First-principles data

r²SCAN run on Al4Fe5 (I4/mmm) finished: volume = 13 Å³ per atom
r²SCAN run on alpha-O4Sr2V (I4/mmm) finished: contrast of the reflectance between polarisations at 633 nm = 6 points, mean ε2 of the transitions between bands from 800 to 2500 nm = 0.1, mean absorption of a small sphere in water from 700 to 1350 nm = 9.5 μm² per μm³, mean absorption of a small sphere in water from 400 to 700 nm = 3.7 μm² per μm³
Boltzmann equation in r²SCAN run on Al2Cu2SeTe3 (C2) finished: share of the lattice thermal conductivity that is tunnelling between modes at 300 K by the Boltzmann equation in r2SCAN = 0.92 %, ratio of the best direction's lattice thermal conductivity to the worst's at 300 K by the Boltzmann equation in r2SCAN = 1.15, lattice thermal conductivity in its worst direction at 300 K by the Boltzmann equation in r2SCAN = 7.08 W/(m K), mean width of the phonons, as a share of their frequency, at 300 K by the Boltzmann equation in r2SCAN = 1.44 %, mean lattice thermal conductivity in r2SCAN at 300 K = 7.67 W/(m K)
HSE run on Pb(C3H2O2N3)Br·H2O (Pna2_1) finished: volume = 13 Å³ per atom; vs expt.: volume 12.76 Å³/atom (298 K, diffraction)